Within DFT-PBEsol, RbBC [P63/mmc] is found to have a minimum optical phonon frequency ω$_{min}$ at the Γ point (imaginary modes negative) of 66.19 cm-1.
Within DFT-PBEsol, Au4In7Sn [P-43m] is found to have a minimum optical phonon frequency ω$_{min}$ at the Γ point (imaginary modes negative) of 53.11 cm-1.
Within DFT (LDA), MnCo2Pb3 [Cmmm] is found to have a net magnetic moment μ of 0.66 μ_B/atom.
monoclinic LaWN$_{3}$ [Pm, #6] was studied in LAK, where its calculated smallest direct gap equals 1.028 eV. In experiments on LaWN3 (R3c), the smallest direct gap is 2.2 eV (powder).
Within DFT-HSE06, NaAgIn2Se3Te [P1] is found to have a calculated VBM–CBM gap of 1.57 eV.
InGaCdO4 [Imma] was studied in PET-OMat-S (machine-learned potential), where its atomic volume equals 13.2 Å^3/atom.
tetragonal NaCd$_{2}$AlSe$_{4}$ [I$\bar{4}$, #82] (external pressure of 2 GPa) was studied in DFT-r2SCAN, where its calculated VBM–CBM gap equals 2.00 eV.
Within N12, rhombohedral RbB$_{2}$NbO$_{6}$ [R$\bar{3}$, #148] (at the lattice parameters of KB$_{2}$NbO$_{6}$) is found to have a low-frequency dielectric constant of 11.2.